Calculated properties

## orthorhombic trimanganese silicide (No. 59)
PBEsol results
remark: doubtful
average volume per atom: 10.9 Å³ per atom
expt.: Mn3Si (Fm-3m): volume = 11.67 Å³/atom (diffraction)

## tetragonal YSi3 (No. 139), substitutional molybdenum on the yttrium site (Mo_Y) (site 2 of 2), 6.25% Mo doping
r²SCAN results
a-axis lattice constant: 7.180 angstrom
unit-cell parameter c: 10.88 angstrom
ΔV/V (per-atom volumes): -0.757 %

## monoclinic indium sulfide (No. 8)
rVV10 results
remark: doubtful
m_e*: 0.13 mₑ

## Zr2Co2Sn (Cmmm), (110) surface, 3.7 Å film
LDA results
surface energy: 2.07 J m-2

## monoclinic TiTa5 (No. 11)
HSEsol results
mean density of states in a window of roughly ±0.4 eV centred on E_F: 1.129 states/eV per atom

## tetragonal Sc3Ir2Cu (No. 123)
PBEsol results
incompressibility: 142 GPa

## Fe6Co (R-3)
MACE-MPA-0 (machine-learned potential) results
C44: 90.85 GPa
Poisson's ratio (Voigt–Reuss–Hill average): 0.296
longitudinal wave speed c_L in a polycrystal: 6.620 km s⁻¹
shear sound speed (polycrystalline): 3.562 km s⁻¹
Debye temperature (elastic): 519.7 K

## Mg2Zn2CdO5 (Imm2)
r²SCAN results
average volume per atom: 12.6 Å³ per atom

## inverse perovskite Ba3SiO, neutral copper interstitial (Cu_i), 40-atom simulation cell
r²SCAN results
displacement d_max of the most displaced host atom: 0.594 angstrom

## Ba5Nb4O15 (P-3m1), Ir substituting for Nb (6-fold site), 1 in 4
HSE06 results
calculated maximum gap around the Fermi energy: 2.001 eV
calculated energy of the lowest unoccupied state relative to the highest occupied state: 0.824 eV
net spin magnetic moment per cell: 2 Bohr magnetons
highest spin moment of any atom: 1.184 Bohr magnetons
expt.: undoped Ba5Nb4O15 (layered perovskite, P-3m1): band gap = 3.85 eV

## orthorhombic MnCo2Ga8 (No. 65), (110) surface plane, 12.8 Å slab
HSE06 results
mean density of states in a window of roughly ±0.2 eV centred on E_F: 0.314 states/eV per atom
near-E_F spin polarization: 15.70 %
highest spin moment of any atom: 3.381 Bohr magnetons

## trigonal V18CuNi2P3 (No. 143)
r²SCAN results
calculated band gap: 0.00 eV

## monoclinic TaMo10 (No. 12), (100) surface plane, 11.2 Å slab
r²SCAN results
mean NN distance: 2.589 angstrom
film thickness t from the outermost nuclear positions: 10.32 angstrom
smallest interatomic separation: 2.440 angstrom

## L12 TiRh3, substitutional copper on the rhodium site (Cu_Rh), 4.17% Cu doping
r²SCAN results
a-axis lattice constant: 3.816 angstrom
average bond length at the dopant site (12 nearest neighbors): 2.695 angstrom
ΔV/V (per-atom volumes): -0.379 %

## orthorhombic Fe3Ni4 (No. 71), (001) surface plane, 8.7 Å slab
LDA results
net spin moment: 1.56 μB/atom

## trigonal Ta2NbCN2 (No. 156), substitutional oxygen on the nitrogen site (O_N) (next to 6 Ta), 1/8 substitution
MS-PBEl results
energy of substitution: -1.56 eV

## tetragonal MgZrSb (No. 129), (001) surface plane, 14.7 Å slab
HSE12+SOC results
mean density of states in a window of roughly ±0.2 eV centred on E_F: 0.240 states/eV per atom

## hexagonal Zr6IrSb2 (No. 189)
TM results
formation enthalpy: -0.78 eV per atom

## La2Pd4InGe3 (P-4m2), neutral Ge vacancy (4-fold site), 30-atom cell, from the pure elements
PBEsol results
ΔE_f: 2.06 eV

## orthorhombic VW3Se8 (No. 25), neutral missing tungsten atom (Va_W) (site 3 of 3), 24-atom simulation cell
PBEsol results
mean density of states in a window of roughly ±0.4 eV centred on E_F: 0.611 states/eV per atom
highest spin moment of any atom: 0.000 Bohr magnetons

## orthorhombic FeCoSi (No. 62)
PBEsol+DMFT results
long-time d-shell moment in the paramagnet (maximum over sites): 0.804 Bohr magnetons
largest instantaneous d-electron local moment: 1.859 Bohr magnetons

## rhombohedral TiTa2VC3 (No. 160), substitutional boron on the carbon site (B_C) (next to 3 Ta and 3 V), 1/12 substitution
r²SCAN results
a-axis lattice constant: 3.087 angstrom
unit-cell parameter c: 29.57 angstrom
average bond length at the dopant site (6 nearest neighbors): 2.192 angstrom
ΔV/V (per-atom volumes): 0.636 %

## Hf2TaS4Te2 (P3m1), Sb substituting for Ta, 1 in 4
PBEsol results
mean density of states in a window of roughly ±0.4 eV centred on E_F: 0.332 states/eV per atom

## W2Mo3 (I4/mmm), (110) surface, 4.4 Å film
r²SCAN results
mean NN distance: 2.562 angstrom
film thickness t from the outermost nuclear positions: 2.096 angstrom
smallest interatomic separation: 2.561 angstrom